First-principles data

compound & symmetry & case & functional & remark & result & measured \\
\hline
monoclinic FeRuP$_{4}$ & P2/m, No. 10 & - & DFT (LDA) & doubtful: the gap is so narrow that the bands may be inverted & electron effective mass 1.20 m₀ & - \\
trigonal Zr$_{2}$HfSiC$_{4}$ & P3m1, No. 156 & - & DFT (LDA) & doubtful: it includes the strain energy of another functional's geometry & formation energy per atom -0.13 eV per atom & - \\
hexagonal AlCu$_{2}$Ta & P6$_{3}$/mmc, No. 194 & - & DFT-r2SCAN & - & ρ 9.884 g/cm3; nearest-neighbor distance averaged over all atoms 2.510 Å; lattice parameter along the a axis 4.078 Å; cell parameter along the c axis 7.817 Å; average Ta-site bond length (8 nearest neighbors) 2.662 Å & - \\
tetragonal AuLa$_{3}$N$_{3}$ & P4/mmm, No. 123 & +0.75% [100] uniaxial strain & DFT-PBEsol & - & calculated VBM–CBM gap 0.00 eV & - \\
triclinic SnSeTe & P1, No. 1 & - & PET-OMat-S (machine-learned potential) & doubtful: it includes the strain energy of another functional's geometry & formation energy per atom -0.20 eV per atom & - \\
monoclinic ordered Mg$_{0.25}$Zn$_{0.75}$Se & Cc, No. 9 & - & HSEsol & doubtful: it includes the strain energy of another functional's geometry & energy per atom referenced to the Cm-ordered phase with 42% unlike pairs -1.456 meV/atom & - \\
Si3CoPt4 & C2/m & - & DFT-PBEsol & - & average Si-site bond length (12 nearest neighbors) 2.739 Å & - \\
monoclinic Sn$_{2}$Se$_{3}$ & C2/c, No. 15 & cell parameters taken from Pb$_{2}$Se$_{3}$ & DFT-PBEsol & - & nearest-neighbor distance averaged over all atoms 2.670 Å; average Sn-site bond length (6 nearest neighbors) 3.050 Å & - \\
monoclinic Ni$_{7}$CoSi$_{2}$Ge$_{2}$ & Pm, No. 6 & - & DFT-PBEsol & - & average volume per atom 11.0 Å³ per atom & - \\
monoclinic Sc$_{3}$Y$_{3}$AsTe$_{5}$ & Cm, No. 8 & - & PET-MAD-S 1.6 (machine-learned potential) & - & lowest optical phonon frequency at Γ (imaginary shown as negative) 49.65 1/cm & - \\
paramontroseite VO$_{2}$ & - & -2.4% (010) biaxial strain, out-of-plane dimension fixed & DFT-r2SCAN & - & nearest-neighbor distance averaged over all atoms 1.829 Å; minimum first-shell distance around O 1.811 Å; maximum first-shell O–neighbour separation r$_{max}$ 2.071 Å & - \\
tetragonal Sc$_{4}$PTe$_{4}$ & I4/m, No. 87 & - & DFT-r2SCAN & - & formation energy per atom -1.40 eV per atom & - \\
rhombohedral Zr$_{6}$Ag$_{7}$F$_{31}$ & R$\bar{3}$, No. 148 & -0.5% [11$\bar{2}$0] uniaxial strain & PET-OMat-S (machine-learned potential) & - & E(ε) − E(0) 0.077 meV/atom; σ (uniaxial, tension positive) -0.371 GPa & - \\
triclinic C$_{24}$H$_{12}$B$_{2}$N$_{4}$S$_{4}$ & P$\bar{1}$, No. 2 & at 1.5 GPa & HSE06+D3(BJ) & - & lowest optical phonon frequency at Γ (imaginary shown as negative) 41.73 1/cm & - \\
rhombohedral Al$_{6}$PAs$_{5}$ & R3, No. 146 & - & r2SCAN+D3(BJ) & doubtful: it includes the strain energy of another functional's geometry & formation energy per atom -0.62 eV per atom & - \\
Ca3GeO & Imma & - & HSE03 & - & calculated smallest valence-to-conduction band gap at the same k-point 0.487 eV & optical gap 0.8 eV (from a Tauc plot for a direct gap, at room temperature, by diffuse reflectance, on a pressed powder) \\